{"compound": "trigonal Cu2ZnSnO4", "space_group": "P-3m1, No. 164", "system": "+2.25% biaxial strain in (0001), no Poisson relaxation", "method": "AM05", "theoretical band gap E_g [eV]": 0.00}
{"compound": "Ba2BiNbO6", "space_group": "Amm2", "method": "HSEsol", "theoretical band gap E_g [eV]": 1.22, "lab value": "Ba2BiNbO6 (double perovskite, R-3): band gap 2.8 eV (film, 300 K, UV-vis-NIR absorption)"}
{"compound": "orthorhombic Pt3Pd5", "space_group": "Cmm2, No. 35", "system": "under biaxial strain of +1% in the (001) plane", "method": "PBEsol", "theoretical band gap E_g [eV]": 0.00}
{"compound": "Hf2Zr2CN3", "space_group": "R-3m", "method": "PBE", "theoretical band gap E_g [eV]": 0.00}
{"compound": "ZrTaNb2N4", "space_group": "P-6m2", "system": "-1.5% uniaxial strain along [0001]", "method": "rev-vdW-DF2", "theoretical band gap E_g [eV]": 0.00}
{"compound": "ZrSe2", "system": "freestanding sheet", "method": "HSEsol", "theoretical band gap E_g [eV]": 1.02}
{"compound": "monoclinic Ga3Al2InSb6", "space_group": "Cm, No. 8", "method": "PBEsol", "theoretical band gap E_g [eV]": 0.00}
{"compound": "orthorhombic Sb2Se3", "space_group": "Pnma, No. 62", "system": "+1.5% axial strain along [010] at fixed cross-section", "method": "HSE06@PBE", "theoretical band gap E_g [eV]": 1.20, "lab value": "unstrained Sb2Se3 (orthorhombic, Pnma): band gap 1.2 eV (0 K, approximate)"}
{"compound": "Ti6IrAg", "space_group": "Pm-3", "method": "PBE", "theoretical band gap E_g [eV]": 0.00}
{"compound": "tetragonal Y3Si6N11", "space_group": "P4bm, No. 100", "system": "at 3 GPa", "method": "r2SCAN", "theoretical band gap E_g [eV]": 3.49}
{"compound": "orthorhombic BaPbZr2O6", "space_group": "Pmm2, No. 25", "system": "[010] axis strained uniaxially by +1%", "method": "r2SCAN", "theoretical band gap E_g [eV]": 3.88}
{"compound": "tetragonal AlBiO4", "space_group": "I-4, No. 82", "method": "PBE0@PBE", "theoretical band gap E_g [eV]": 3.96}
{"compound": "trigonal ZrCrN2", "space_group": "P-3m1, No. 164", "method": "HSE06", "remark": "not the ground state", "theoretical band gap E_g [eV]": 0.00}
{"compound": "BaSrZr2O6", "space_group": "P4/mmm", "method": "HSE06@PBE", "theoretical band gap E_g [eV]": 5.10}
{"compound": "tetragonal CdZn3S2Te2", "space_group": "P-4m2, No. 115", "method": "HSE06@PBE", "theoretical band gap E_g [eV]": 1.58}
{"compound": "InScO3", "space_group": "R3m", "method": "GW (G0W0 from PBEsol)", "theoretical band gap E_g [eV]": 3.50}